First-principles data

Within GGA-PBEsol, the (110) surface of Ti3Mo2Pt [P4/mmm] (8.9 Å film) is found to have an electronic density of states near the Fermi level (within about 0.2 eV) of 1.094 states/eV per atom. a (001)-oriented AuPtW surface [No. 129] (12.3 Å slab) was studied in optB88-vdW, where its electronic density of states near the Fermi level (within about 0.2 eV) equals 0.355 states/eV per atom. SnAsSe3 [No. 186] was studied in r2SCAN+D3(BJ), where its atomic volume equals 24.4 Å^3/atom. Within GGA-PBEsol, a Hf(Ga) center in chalcopyrite GaCuSe2 [No. 122] (doped with 25% hafnium) (remark: doubtful) is found to have a total spin magnetic moment of the cell of 0.100 μB and a largest on-site spin moment of 0.038 μB. Within SOGGA, Al2ReMn3 [No. 38] is found to have a ΔHf of -0.26 eV/atom. Within OFR2, half-Heusler TiNiGe [F-43m] is found to have a me* of 0.97 m_e. Within PBE0@PBE, an atomically thin sheet of orthorhombic GeS (4-layer) is found to have an E_vac − E_CBM of 2.99 eV. When GeS (Pnma) is measured, the electron affinity is 4.11 eV (photoemission ionisation energy minus band gap). Within HISS, the (11-20) surface of Ta3TiC4 [R-3m] (4.7 Å film) (remark: doubtful: it includes the strain energy of another functional's geometry) is found to have a γ_surf of 4.14 J/m2. a (10-10)-oriented Ga2ZnY3 surface [No. 164] (12.9 Å slab) was studied in GGA-PBEsol, where its electronic density of states near the Fermi level (within about 0.2 eV) equals 0.725 states/eV per atom. Within HSE, a (10-11)-oriented Cu8Ag surface [No. 148] (15.1 Å slab) (remark: doubtful: it includes the strain energy of another functional's geometry) is found to have a γ_surf of 1.51 J/m2. a (110)-oriented Heusler PbPd2Sc surface (4.7 Å slab) was studied in GGA-PBEsol, where its electronic density of states near the Fermi level (within about 0.2 eV) equals 0.650 states/eV per atom. Within r2SCAN+D3(BJ), a neutral Ga-on-Sb antisite (site 1 of 4) in Ga2AlSb3 [Pmm2] (24-atom cell, from the pure elements) (remark: doubtful: it includes the strain energy of another functional's geometry) is found to have an E_f of 1.75 eV. Within BEEF-vdW, V6AlGe [Pm-3] is found to have an electronic density of states near the Fermi level (within about 0.4 eV) of 1.392 states/eV per atom, a spin polarisation in the vicinity of the Fermi level of -5.87 % and a largest on-site spin moment of 0.166 μB. Within PET-OMat-S (machine-learned potential), TiV6Mo5 [Cmmm] is found to have a VRH shear modulus G of 34.36 GPa, a VRH Young's modulus of 97.45 GPa, a Poisson's ratio (Voigt–Reuss–Hill average) of 0.418, a longitudinal wave velocity of the polycrystalline aggregate of 5.555 km/s, a transverse sound velocity vt of the polycrystalline aggregate of 2.082 km/s and a Debye temperature from elastic constants of 288.2 K. The (101) surface of Ba4CaF10 [I4/m] (10.2 Å film) was studied in HSE, where its calculated energy gap equals 7.43 eV. Within HISS, AlCu2Ag [No. 59] is found to have a calculated energy gap of 0.00 eV. Within MACE-MPA-0 (machine-learned potential), BiCaS2Cl [No. 12] is found to have a lowest zone-centre optic mode frequency (negative when imaginary) of 31.18 cm⁻¹. NiBe5MgO8 [No. 71] was studied in r²SCAN, where its orientationally averaged effective hole mass (harmonic average) equals 1.082 m_e. Within HSE, BaSi2 [No. 62] is found to have a calculated width of the largest electronic gap close to EF of 1.116 eV and a calculated energy separation between the highest filled and lowest empty states of 1.116 eV. Experimentally, it has a band gap of 1.24 eV (diffuse reflectance). a (110)-oriented SnNiNb surface [No. 216] (10.5 Å slab) was studied in MACE-MPA-0 (machine-learned potential), where its γ_surf equals 1.65 J/m2. Within PET-OMat-S (machine-learned potential), Bi2Sn2Cu3Au [No. 156] is found to have a ΔHf of 0.02 eV/atom. a (001)-oriented SnO2 surface [No. 227] (8.9 Å slab) was studied in HSE06@PBE, where its ionization potential (IP) equals 7.54 eV. As measured, SnO2 (P42/mnm) has an ionisation energy of 8.6 eV. An Al(Pt) center in A15 PtTa3 (site fraction 1/8) was studied in r2SCAN+SOC (remark: doubtful: it includes the strain energy of another functional's geometry), where its substitutional energy equals 0.60 eV. Within GGA-PBEsol, GaAlIn3PAs4 [No. 5] is found to have a mixing enthalpy with respect to Imm2 In3Al2PAs4 and Imm2 In3Ga2PAs4 of 1.015 meV/atom. Within HSE, Ag4Cl3Br [No. 121] is found to have a calculated width of the largest electronic gap close to EF of 2.675 eV and a calculated energy separation between the highest filled and lowest empty states of 2.675 eV. Within rev-vdW-DF2, a thin film exposing the (110) face of InCuAuY (thickness ≈ 10 Å, Pt substituted for the outermost Au) is found to have a workfunction of 3.91 eV. Within r²SCAN, Co4Nb4Si3Ge [No. 215] is found to have an atomic volume of 14.7 Å^3/atom. Within LDA, a (11-20)-oriented Al3GaAsSb3 surface [No. 156] (6.4 Å slab) is found to have an E_vac − E_CBM of 4.63 eV. Within HSE, a Pb(Si) center (site 2 of 3) in a sheet of Ge2Si3C5 (site fraction 1/12) (remark: doubtful: this method may have relaxed the cell to another structure than the given one) is found to have an electronic density of states near the Fermi level (within about 0.4 eV) of 0.080 states/eV per atom. Ag substituting for Hg in Cu2HgSnS4 [I-42m] (1 in 4) was studied in HSE, where its calculated width of the largest electronic gap close to EF equals 0.818 eV and its calculated energy separation between the highest filled and lowest empty states equals 0.000 eV. Experimentally, undoped Cu2HgSnS4 (I-42m) has a band gap of 0.9 eV (powder, diffuse reflectance). Within GGA-PBEsol, PdHfSb [No. 62] is found to have an electronic density of states near the Fermi level (within about 0.4 eV) of 0.425 states/eV per atom. Within GGA-PBEsol, a Pb(Ag) center (site 1 of 3) in NbTaAg6Te8 [No. 115] (site fraction 1/12) is found to have a calculated width of the largest electronic gap close to EF of 0.938 eV and a calculated energy separation between the highest filled and lowest empty states of 0.000 eV.